First-principles data

## MoSnS2Se2 [Pm, #6], at p = 4 GPa
rVV10 results
volume: 21.5 Å³ per atom

## Ru2NiSi2 [P3m1]
MACE-MPA-0 (machine-learned potential) results
lowest optical phonon at the zone centre (negative if imaginary): 72.80 cm⁻¹

## GeSiO3 [Pm-3m, #221], fixed GeTiO3 cell
hybrid DFT (HSE06) results
calculated smallest direct gap: 3.756 eV
median energy of the optical transitions: 6.989 eV

## Pt2Mo2W [I4mm, #107]
v2-sregTM results
density of states within about 0.2 eV of the Fermi level: 0.559 states/eV per atom

## TaO2 [I41/a]
MACE-MPA-0 (machine-learned potential) results
volume: 12.0 Å³ per atom
measured: volume = 11.31 Å³/atom (diffraction)

## CoPtPd2Si4 [Pm]
MACE-MPA-0 (machine-learned potential) results
volume: 14.1 Å³ per atom

## B2NSb [P3m1, #156]
rev-vdW-DF2 results
formation energy: 0.75 eV per atom

## SrGeF [R-3m, #166]
PET-MAD-S 1.6 (machine-learned potential) results
remark: without LO-TO splitting
highest zone-center phonon frequency: 285 cm⁻¹